Calculated properties

* Co2CuHfInSn2Ta2 (Amm2): r²SCAN atomic volume 16.8 Å3/atom
* O9RaTe3 (P2_1/m): HSE atomic volume 15.8 Å3/atom
* Al3In3N12Sb2Zn4 (P1): r2SCAN+rVV10 atomic volume 12.7 Å3/atom
* strontium hafnium titanium oxide (Sr4HfTi2O10) (Cmcm): HSE atomic volume 13.2 Å3/atom
* Li4Ho3ScTe8 (P3m1): r2SCAN+rVV10 atomic volume 29.9 Å3/atom
* Ni3V2O8 (P21/c): HSE atomic volume 11.4 Å3/atom [lab value: Ni3V2O8 (Cmce): volume 10.65 Å³/atom (diffraction)]
* niobium gallium germanide (NbGaGe) (Cmcm): PBE0 atomic volume 16.1 Å3/atom
* C3N12Y8 (P-31m): HSEsol atomic volume 14.5 Å3/atom
* nickel telluride (NiTe3) (C2/m): r2SCAN+rVV10 atomic volume 24.3 Å3/atom
* CoIr2 (Immm): r²SCAN atomic volume 13.2 Å3/atom
* As4Mg23N8Sb4Zn (P4/mmm): r²SCAN atomic volume 15.6 Å3/atom
* GeTeY (P-3m1): r2SCAN+D4 atomic volume 29.0 Å3/atom